SevenNet-l3i5+D3(BJ) (machine-learned potential) predicts that HfCl4 [P2/c] has an energy of formation of -2.0 eV per atom. Experimentally, HfCl4 (P2/c) has a formation enthalpy of -991 kJ/mol.

DFT (PBE) gives MnCoPdNi [Pmmm] a volume of 13 Å³ per atom.

MACE-MPA-0 (machine-learned potential) gives CoNi2Al2 [I4/mmm] an energy of formation of -0.5 eV per atom.

DFT (PBEsol) predicts that a sheet of CoBrCl (+1% biaxial strain in its plane) has a net moment of 1.0 μB per atom.

DFT (PBEsol) gives ZrAlInC [P-6m2, #187] a volume of 16 Å³ per atom.

DFT (PBEsol) gives ordered Sc0.25In0.75N [P3m1, #156] ((0001) biaxial strain, ε = +0.8%) a strain normal to the (0001) plane of -0.845 %.

PET-OMat-S (machine-learned potential) predicts that BaSnO3 [Pm-3m] (on the lattice of BaFeO3) has a shear modulus (Hill average) of 120.1 GPa, a Young's modulus (Hill average) of 306.7 GPa, an elastic constant C11 of 413.1 GPa, an elastic constant C12 of 137.3 GPa, an elastic constant C44 of 109.5 GPa and a Poisson's ratio (Hill average) of 0.277. In the lab, unstrained BaSnO3 (Pm-3m) shows a shear modulus of 99.9 GPa (polycrystal, 95% dense, ultrasonic pulse-echo), a Young's modulus of 244 GPa (ceramic, 298 K, 95% dense) and a Poisson's ratio of 0.22 (ceramic, 298 K, 95% dense, derived from measured E and G).

DFT (PBE) gives CdZn5S4Se2 [P3m1, #156] (uniaxially strained by -0.8% along [1-100]) a mean transverse strain of 0.245 %.

DFT (PBEsol) predicts that CsKGe2Br6 [Pm, #6] (uniaxially strained by -1% along [100]) has a calculated band gap of 2.9 eV.

DFT (PBEsol) predicts that CrMoN2 [Cm] (-1.2% biaxial strain in the (100) plane) has a volume of 9 Å³ per atom.

optB88-vdW predicts that ZrSe2 [P42/nmc] has an energy of formation of -1.1 eV per atom.

PBE+D3 predicts that AsF5 [I4/m, #87] ((001) biaxial strain, ε = +0.8%) (remark: doubtful: it relaxed to a cell whose proportions differ from the given one's by over 8%) has a calculated band gap of 3.1 eV.

PBE+D3(BJ) predicts that WMoS2Se2 [Cm, #8] (uniaxially strained by +2.4% along [001]) has a hole mass (harmonic mean over directions) of 0.706 m_e, an energy relative to the unstrained cell of 6.123 meV/atom and a uniaxial stress, positive in tension of 4.485 GPa.

DFT (PBE) predicts that ordered Sc0.5Al0.5N [P3m1, #156] has a density of 3.300 g/cm³, a mean distance to the nearest neighbour of 1.959 Å, a lattice constant a of 3.331 Å, a lattice constant c of 20.94 Å and a mean distance from the Sc site to its 4 nearest neighbours of 2.068 Å.

DFT (PBEsol) gives AgC6 [P6/mmm] an energy of formation of 0.3 eV per atom.

MACE-MPA-0 (machine-learned potential) gives Pb2HfRuO6 [C2/m, #12] (remark: without LO-TO splitting) a top optical phonon of 715 cm⁻¹.

DFT (PBE) predicts that Cs2TlBiBr6 [Fm-3m, #225] ((001) biaxial strain, ε = -1.6%) has a volume of 43 Å³ per atom.

DFT (PBE) gives Hf2V [P-3m1] (on the lattice of Hf2Ta) a density of states within about 0.2 eV of the Fermi level of 1.503 states/eV per atom.

rSCAN predicts that BaSc2TiO6 [R32, #155] has a mean electron mass of 1.07 electron masses.

DFT (PBE) predicts that VNbO4 [Pmma, #51] has a lattice constant a of 6.152 Å, a lattice constant b of 3.972 Å, a lattice constant c of 8.798 Å, a density of 3.210 g/cm³ and a mean distance to the nearest neighbour of 1.886 Å.

MACE-MPA-0 (machine-learned potential) predicts that Hf2Sn3O10 [Cmmm] has a lowest optical phonon at the zone centre (negative if imaginary) of 62.12 cm⁻¹.

r²SCAN+SOC gives ordered Ga0.625Sc0.375N [P3m1, #156] a mean electron mass of 0.23 electron masses.

DFT (r2SCAN) gives CdAl [R-3m, #166] (remark: doubtful: the k-mesh, or the interpolation on it, may be too coarse) a lowest optical phonon at the zone centre (negative if imaginary) of 66.29 cm⁻¹.

HSE06@PBE predicts that Ge2ZrO6 [Immm, #71] has a calculated smallest direct gap of 2.347 eV.

DFT (PBE) predicts that LiAg3 [P63/mmc] (+3% biaxial strain in the (0001) plane, other dimensions held) has a density of states at the Fermi level of 0.303 states/eV per atom, an energy relative to the unstrained cell of 15.47 meV/atom and a mean in-plane stress, positive in tension of 4.356 GPa.

HSE06+D3(BJ) gives Al2AsSb [R3m] a calculated band gap of 1.1 eV.

DFT (PBEsol) gives In2GaPAs2 [Cm, #8] an elastic Debye temperature of 280.6 K.

GW (G0W0 from PBE) predicts that Sc2YInN4 [Pmm2, #25] has a calculated smallest direct gap of 1.470 eV.

PBE+D3 predicts that LiAlI4 [P-4m2, #115] (remark: doubtful: it relaxed to a cell whose proportions differ from the given one's by over 8%) has an elastic constant C11 of 11.86 GPa, an elastic constant C12 of 41.00 GPa, an elastic constant C13 of 19.61 GPa, an elastic constant C33 of 19.56 GPa and an elastic constant C44 of 6.19 GPa.

DFT (PBEsol) gives Li2NbBiO6 [R-3, #148] (uniaxially strained by +0.75% along [0001]) a mean electron mass of 0.71 electron masses.

PET-OMAD-S (machine-learned potential) predicts that Ga4Al2P5As [Pmm2, #25] (ε = -1.5% along [010], all other strain components zero) has an energy relative to the unstrained cell of 2.119 meV/atom and a uniaxial stress, positive in tension of -2.218 GPa.

DFT (PBE) gives rock-salt NbC a bulk modulus of 303 GPa. Measurements on NbC (Fm-3m) find a bulk modulus of 307 GPa (initial value from lattice parameter compression, shock-based marker pressure scale, high-pressure X-ray diffraction).